{"compound": "GaAlO₃", "space_group": "Cm, No. 8", "method": "r2SCAN+D4", "calculated smallest direct gap [eV]": 4.081, "measured": "GaAlO3 (alloy, R-3c): band gap 6.45 eV (film, XPS energy-loss onset)"}
{"compound": "Be12Fe", "space_group": "I4/mmm", "system": "on the lattice of Be12Ti", "method": "LAK", "calculated band gap [eV]": 0.00}